* tetragonal SnAg4Se5 (space group #87), (001) facet, film 8.2 angstroms in thickness: DFT-PBEsol surface energy 0.4 J/m2
* orthorhombic Cu2SiSe3 (space group #36), (100) facet, film 5.7 angstroms in thickness: r2SCAN+D4 (remark: doubtful: it includes the strain energy of another functional's geometry) surface energy 0.4 J/m2
* monoclinic Mo10Ta (space group #12), (100) facet, film 5.6 angstroms in thickness: hybrid DFT (HSE06) (remark: doubtful: it includes the strain energy of another functional's geometry) surface energy 3.7 J/m2
* Hf2PdNi3Al2 (space group P3m1), neutral Pd interstitial, 32-atom cell, from the pure elements: hybrid DFT (HSE06) (remark: doubtful: it includes the strain energy of another functional's geometry) formation energy 0.2 eV
* orthorhombic PdTa4 (space group #69), (001) facet, film 11.1 angstroms in thickness: rev-vdW-DF2 density of states within about 0.2 eV of the Fermi level 0.978 states/eV per atom
* tetragonal Ga4Ti2La (space group #139), (100) facet, film 10.3 angstroms in thickness: r2SCAN+SOC work function 4.3 eV
* trigonal Mn2GeI6 (space group #162), sheet, 1 monolayer: hybrid DFT (HSE06) (remark: not the ground state) calculated band gap 3.6 eV
* rhombohedral IrV2C (space group #160), (11-20) facet, film 4.2 angstroms in thickness: hybrid DFT (HSE06) calculated band gap 0.0 eV
* tetragonal Heusler SnRh2Fe, (100) facet, film 6.1 angstroms in thickness: SOGGA density of states within about 0.2 eV of the Fermi level 1.002 states/eV per atom, spin polarisation near the Fermi level -51.98 %, largest spin moment on one atom 3.209 μB
* orthorhombic GaIn7Sb8 (space group #25), Ga_Sb^{×} (site 2 of 6), pure-element reservoirs, 32-atom supercell: PET-MAD-S 1.6 (machine-learned potential) formation energy 1.3 eV
* CuAl2-type Ta2Ni (space group I4/mcm): SevenNet-l3i5 (machine-learned potential) volume 16 Å³/atom; vs observed: volume = 15.55 Å³/atom (diffraction)
* monoclinic CuSc2Ge2 (space group #12), W_Sc (15-fold site), sublattice concentration 1/12: r2SCAN+SOC density of states within about 0.4 eV of the Fermi level 0.458 states/eV per atom
* orthorhombic Al2Ga6As7Sb (space group #25), v_Al^{×}, 32-atom host supercell: hybrid DFT (HSE06) calculated gap between filled and empty levels 0.000 eV
* monoclinic GaIn3Fe2Se8 (space group #5): DFT (r2SCAN) (remark: doubtful: it includes the strain energy of another functional's geometry) formation energy -0.6 eV/atom
* orthorhombic Sn2Ca12SiGeO4 (space group #25): SevenNet-l3i5+D3(BJ) (machine-learned potential) shear modulus (Hill average) 39.07 GPa, Young's modulus (Hill average) 99.20 GPa, highest zone-centre vibration of the computed cell 354.1 cm⁻¹, energy of mixing from Ca6SnGeO2 and Ca6SnSiO2 in the Pmma structure 0.635 meV/atom, Poisson's ratio (Hill average) 0.270, longitudinal speed of sound in a polycrystal 5.983 km/s
* trigonal Nb3TiC2As2 (space group #156), (11-20) facet, film 8.2 angstroms in thickness: r2SCAN+rVV10 work function 4.2 eV
* tetragonal Ga2Pd5YLa (space group #123), Pb_Ga, sublattice concentration 1/8: SG4 density of states within about 0.4 eV of the Fermi level 0.487 states/eV per atom
* trigonal IrNaRbF6 (space group #149), H_i^{×}, 27-atom host supercell: r2SCAN+D3(BJ) net spin moment of the cell 2 μB, largest spin moment on one atom 0.532 μB
* tetragonal SnTe3 (space group #129), (101) facet, film 8.3 angstroms in thickness: hybrid DFT (HSE06) (remark: doubtful: it includes the strain energy of another functional's geometry) surface energy 0.2 J/m2
* L12 PtNi3 (space group Pm-3m): DFT-PBEsol orbital moment of the most magnetic element 0.024 μB
* monoclinic ScSbO4 (space group #14): hybrid DFT (HSE06) calculated smallest direct gap 4.177 eV, hole mass (harmonic mean over directions) 1.748 m_e
* monoclinic Pt10GeSi4 (space group #12): PET-OMat-S (machine-learned potential) bulk modulus 197 GPa
* Sr2AgZn (space group Amm2), (010) surface, 6.8 Å film: optB88-vdW (remark: doubtful: it includes the strain energy of another functional's geometry) surface energy 0.9 J/m2
* tetragonal Ga4Rh (space group #114): PET-OMat-S (machine-learned potential) (remark: doubtful: the cell is unstable against strain in DFT) elastic constant C11 78.19 GPa, elastic constant C12 90.49 GPa, elastic constant C13 42.20 GPa, elastic constant C33 186.9 GPa, elastic constant C44 23.39 GPa
* orthorhombic VTi2HfO8 (space group #71), (010) facet, film 9.8 angstroms in thickness: hybrid DFT (HSE06) net magnetic moment 0.1 μB/atom
* monoclinic WZnCd2O6 (space group #14), (010) facet, film 8.2 angstroms in thickness: DFT-PBEsol ionization energy 6.2 eV
* monoclinic Rb2TeO2F4 (space group #12), (110) facet, film 15.6 angstroms in thickness: r2SCAN+D4 ionization energy 5.9 eV
* cubic IrMgNaH6 (space group #216), v_H^{×}, pure-element reservoirs, 36-atom supercell: DFT-PBEsol formation energy 1.6 eV
* tetragonal Ti5Sb3 (space group #140), (101) facet, film 12.0 angstroms in thickness: MS-B86bl density of states within about 0.2 eV of the Fermi level 0.922 states/eV per atom
* rhombohedral Sn4ZnRh2 (space group #166), (10-11) facet, film 11.1 angstroms in thickness: DFT (r2SCAN) surface energy 0.8 J/m2
* orthorhombic NiWSi (space group #62), (001) facet, film 10.4 angstroms in thickness: HISS (remark: doubtful: it includes the strain energy of another functional's geometry) surface energy 3.1 J/m2
* hexagonal TaTi2 (space group #191), (10-11) facet, film 4.5 angstroms in thickness: hybrid DFT (HSE06) (remark: doubtful: a label or description may not fit the structure that was computed) work function 4.5 eV